DFT results

Formula	Symmetry	System	lab value	Theory	Remark	Result
Ba3Sc4O9	R-3, rhombohedral	-3% isotropic strain within the (0001) plane	-	PBEsol0	-	calculated smallest direct gap 5.832 eV
C54 TiGe2	-	+0.5% isotropic strain within the (010) plane	unstrained TiGe2 (Fddd): band gap 0 eV (metallic, no gap)	PBEsol+DMFT	-	calculated band gap 0.0 eV
tetrabasic lead sulfate (Pb5SO8)	-	-	-	PBEsol	-	lowest optical phonon at the zone centre (negative if imaginary) 25.14 cm⁻¹
BaCu2O2	I41/amd, tetragonal	+3% isotropic strain within the (110) plane	unstrained BaCu2O2 (I41/amd): volume 16.48 Å³/atom (diffraction)	HSE06	-	volume 17 Å³/atom
PdP2F12	P-1, triclinic	-	-	HSE06	-	calculated band gap 3.2 eV
TiZrPtS6	P3m1, trigonal	-	-	r2SCAN+D3(BJ)	doubtful: it includes the strain energy of another functional's geometry	formation energy -1.3 eV/atom
Al3B5Sb5As3	P3m1	-	-	r2SCAN	-	formation energy 0.2 eV/atom
tetragonal CHN	I4mm	at 1 GPa	-	HSE06+BSE	-	binding energy of the lowest direct exciton 4.129 eV; energy of the lowest bright exciton 5.318 eV; refractive index at 589 nm with excitons 1.660
C3H9Br2IS	C2/c, monoclinic	-	a = 15.057, b = 9.757, c = 14.982 Å (single crystal, 293 K, single-crystal X-ray diffraction, on the paper's own axes)	HSE06	-	lattice constant a 15.59 Å; lattice constant c 15.47 Å; density 2.177 g/cm³; mean distance to the nearest neighbour 1.436 Å; β of the conventional cell 114.5 °; shortest distance from H to its first shell of neighbours 1.088 Å
SrBi2TiO6	R3, rhombohedral	-	-	TPSS	doubtful: it includes the strain energy of another functional's geometry	formation energy -2.1 eV/atom
Sn6P3Se4S2	C2/m	-	-	LDA	-	density of states within about 0.4 eV of the Fermi level 0.229 states/eV per atom
Rh7Sn	Fm-3m, cubic	-	-	PBEsol	-	density of states within about 0.2 eV of the Fermi level 1.032 states/eV per atom
Ni3Cu3Sn2	Pmmm, orthorhombic	-	-	r2SCAN	-	lowest optical phonon at the zone centre (negative if imaginary) 97.28 cm⁻¹
ScVFe2C	P4/mmm, tetragonal	-	-	PBEsol	without LO-TO splitting	highest zone-center phonon frequency 721 cm-1
Ca2CrO3Br	P4/nmm, tetragonal	-	-	HSE12	not the ground state	calculated band gap 4.3 eV
Nb2Os3Co	R-3m, rhombohedral	-	-	MACE-MPA-0 (machine-learned potential)	-	formation energy -0.1 eV/atom